crystal & space group & case & functional & remark & result & expt. \\
\hline
Ag2HgSiTe4 & I-42m & - & MACE-MPA-0 (machine-learned potential) & - & V/N 32.8 Å³/atom & - \\
LaNiGa$_{2}$ & No. 65 & (100)-oriented surface, 6.4 Å thick layer & PET-OMat-S (machine-learned potential) & - & surface energy σ 1.01 J/m^2 & - \\
high-temperature tetragonal NbPO$_{5}$ & - & hafnium replacing niobium, sublattice concentration 1/4 & r2SCAN & - & total magnetization of the cell 0.995 Bohr magnetons; largest local magnetic moment (spin contribution) 0.267 Bohr magnetons & - \\
ordered Mg$_{0.75}$Zn$_{0.25}$O & No. 221 & - & PBE+D3(BJ) & - & calculated widest gap in the density of states around E$_{F}$ 2.283 eV; calculated HOMO-LUMO energy gap ΔE$_{HL}$ 2.283 eV & - \\
HgZn$_{5}$Se$_{6}$ & No. 6 & neutral selenium-site vacancy (site 2 of 6), 24-atom supercell & HSE06@PBE & - & calculated widest gap in the density of states around E$_{F}$ 1.547 eV; calculated HOMO-LUMO energy gap ΔE$_{HL}$ 1.547 eV & - \\
LiSbSe$_{2}$ & No. 129 & nanosheet, 2-layer stack & PBE+D3(BJ) & doubtful & electron work function 4.58 eV & - \\
ZnWO4 & C2/c & - & r2SCAN0 & - & calculated minimum direct band gap 5.813 eV & - \\
α-SnS & - & nanosheet, 2-layer stack & HSE06@PBE & - & VBM depth below vacuum 4.80 eV & SnS (Pnma): ionisation energy 4.71 eV (single crystal, 300 K, XPS) \\
IrCo4 & C2/m & (100) surface, 3.6 Å film & PBE & - & total magnetic moment per atom 1.47 Bohr magnetons per atom & - \\
CaMgNi$_{4}$O$_{8}$ & No. 82 & - & PBE & - & largest local magnetic moment (spin contribution) 0.724 Bohr magnetons; alloy formation enthalpy from the I41/a parent compounds MgNi$_{2}$O$_{4}$ and CaNi$_{2}$O$_{4}$ 14.57 meV/atom & - \\
TlInS$_{2}$-II & - & (11-20)-oriented surface, 7.7 Å thick layer & HSE06@PBE & - & electron affinity (EA) 4.32 eV & - \\
TaS$_{2}$ & No. 166 & nanosheet, 2-layer stack & WC & - & electron work function 5.14 eV & TaS2 (P63/mmc): work function 5.6 eV \\
TiAl & C2/m & - & r2SCAN & - & formation energy -0.39 eV atom⁻¹ & TiAl (P4/mmm): formation enthalpy -75 kJ/mol \\
α-HAlO$_{2}$ & - & (010)-oriented surface, 5.7 Å thick layer & PET-MAD-S 1.6 (machine-learned potential) & - & surface energy σ 1.59 J/m^2 & HAlO2 (boehmite, Cmcm): mean surface energy 0.5 J/m² \\
ordered Ga$_{0.8}$Al$_{0.2}$As & No. 160 & - & PBE & without LO-TO splitting & top zone-centre optical mode 358 cm-1 & - \\
Sc$_{2}$S$_{3}$ & No. 12 & (010)-oriented surface, 21.9 Å thick layer & r2SCAN+rVV10 & - & calculated minimum direct band gap 1.387 eV & bulk Sc2S3 (Fddd): band gap 2.8 eV \\
MgMn$_{6}$Sn$_{5}$Ge & No. 183 & - & PET-OMat-S (machine-learned potential) & - & K$_{0}$ 83 GPa & - \\
hcp Rh & - & - & PBE & doubtful & average band velocity magnitude at E$_{F}$ 3.885 10⁵ m/s & - \\
SrSc$_{2}$HfGe$_{2}$ & No. 107 & - & LDA & - & N(E) within ~0.2 eV of E$_{F}$ 1.240 states/eV per atom & - \\
NaScZn$_{4}$N$_{4}$ & No. 10 & - & PBE+U & - & m$_{e}$* 0.18 m0 & - \\
NaLiTaNbS6 & R3 & - & optB88-vdW & - & directionally averaged hole effective mass (harmonic mean) 1.058 m0 & - \\
SnS$_{2}$ & - & neutral tin-site vacancy in a sheet, 36-atom supercell, Sn-rich conditions & PBE & doubtful: it includes the strain energy of another functional's geometry & E$_{form}$ 3.59 eV & - \\
Sn & Fm-3m & (111) surface, 13.9 Å film & PBE & - & surface energy σ 0.28 J/m^2 & Sn (phase not stated): mean surface energy 0.685 J/m² (at high temperature, zero creep) \\
beta-ZrSi & No. 63 & - & PW91 & - & N(E) within ~0.4 eV of E$_{F}$ 0.351 states/eV per atom & - \\